DFT-r2SCAN run on SrMgS2 (space group P4/mmm) finished: hole effective mass (harmonic mean over directions) = 0.491 mₑ
AM05 run on wurtzite GaN (space group P63mc), +1% biaxial strain in the (0001) plane finished: hole effective mass (harmonic mean over directions) = 0.383 mₑ, strain energy per atom = 3.010 meV atom⁻¹, average of the two in-plane principal stresses (tension taken as positive) = 4.037 GPa [experiment: unstrained GaN (P63mc): hole mass = 0.6 m_e (300 K)]
DFT-PBE run on orthorhombic Co7Fe (space group Fmmm, no. 69), (010) biaxial strain, ε = -3% finished: magnetic moment = 1.75 μB per atom
DFT-PBEsol run on rhombohedral C5Si3Ti2 (space group R3m, no. 160), uniaxial strain ∥ [1-100]: +0.8% finished: atomic volume = 11.4 Å³/atom
DFT-PBE run on tetragonal perovskite BaO3Ti, 7.5 GPa finished: atomic volume = 12.7 Å³/atom [experiment: BaO3Ti (P4mm) at ambient pressure: volume = 12.86 Å³/atom (diffraction)]
DFT (LDA) run on tetragonal CuRh2 (space group I4/mcm, no. 140), (100) biaxial strain, ε = +0.5% finished: density of states within about 0.2 eV of the Fermi energy = 1.769 states/eV per atom, spin polarisation of the electronic states near the Fermi level = 3.94 %, largest local spin magnetic moment μ_spin = 0.616 Bohr magnetons
DFT-HSE06 run on WZ AsGa finished: calculated energy band gap = 1.16 eV [experiment: AsGa (phase not stated): band gap = 1.43 eV (low-temperature grown)]
DFT-PBEsol run on bcc Ni finished: atomic volume = 10.5 Å³/atom [experiment: Ni (Fm-3m): volume = 10.94 Å³/atom (293 K, diffraction)]
DFT-r2SCAN run on PtAgCuNi (space group Pmmm) finished: mean Fermi velocity ⟨vF⟩ = 4.854 10⁵ m/s
DFT-PBE run on orthorhombic LiO2Sb (space group Pmma, no. 51), +3% (001) biaxial strain, out-of-plane dimension fixed finished: average of the two in-plane principal stresses (tension taken as positive) = 4.926 GPa
Stillinger-Weber (force field) run on Zn3HgSTe3 (space group P3m1) finished: C44 = 20.37 GPa
DFT (LDA) run on tetragonal NbO2SSr (space group P4/mmm, no. 123) finished: density of states within about 0.2 eV of the Fermi energy = 0.258 states/eV per atom, Hill-averaged shear modulus GH = 69.59 GPa, Young's modulus (Voigt–Reuss–Hill average) = 180.6 GPa, C11 = 366.6 GPa, C12 = 124.5 GPa, C13 = 39.68 GPa
MACE-MPA-0 (machine-learned potential) run on monoclinic CoRhRu2 (space group P2/m, no. 10) finished: formation energy = 0.15 eV per atom
DFT (LDA) run on hexagonal AlBNSb (space group P-6m2, no. 187) finished: C44 = 6.36 GPa
MACE-MPA-0 (machine-learned potential) run on LiCrTiO4 (space group Imma), +2.4% biaxial strain in the (010) plane finished: atomic volume = 11.1 Å³/atom
MACE-MPA-0 (machine-learned potential) run on breithauptite (NiSb) (space group P6_3/mmc, no. 194), uniaxial strain ∥ [0001]: +1% finished: strain energy per atom = 0.798 meV atom⁻¹, uniaxial stress (tension positive) = 1.420 GPa
LAK run on hexagonal BiF2KSn2 (space group P-6m2, no. 187), 2 GPa finished: density of states within about 0.2 eV of the Fermi energy = 0.324 states/eV per atom
DFT (LDA) run on monoclinic AlInO3 (space group Cm, no. 8) finished: CBM effective mass = 0.26 mₑ
PET-OMat-S (machine-learned potential) run on rhombohedral CHfNTi (space group R3m, no. 160) finished: atomic volume = 11.1 Å³/atom
PET-OMat-S (machine-learned potential) run on hexagonal B2Hf (space group P6/mmm, no. 191), with the lattice vectors of NbB2 finished: lowest optical phonon frequency at Γ (imaginary shown as negative) = 490.9 cm-1
MACE-MPA-0 (machine-learned potential) run on trigonal S5SeSn6 (space group P-3m1, no. 164) (remark: without LO-TO splitting) finished: highest Γ-point phonon frequency = 232 cm-1
GW (G0W0@PBE) run on rock-salt AlN finished: calculated energy band gap = 6.05 eV [experiment: AlN (phase not stated): band gap = 6.2 eV (extrapolated to 0 K, Varshni fit)]
DFT-PBEsol run on monoclinic AlGaInO6Sc (space group Cm, no. 8), uniaxial strain ∥ [010]: -0.8% finished: maximum first-shell bond length around gallium = 1.855 Å, average strain perpendicular to the loading direction = 0.247 %
DFT-PBEsol run on monoclinic CrOPdSe (space group Pm, no. 6), uniaxial ε_[100] = +3%, ε⊥ = 0 finished: magnetic moment = 0.00 μB per atom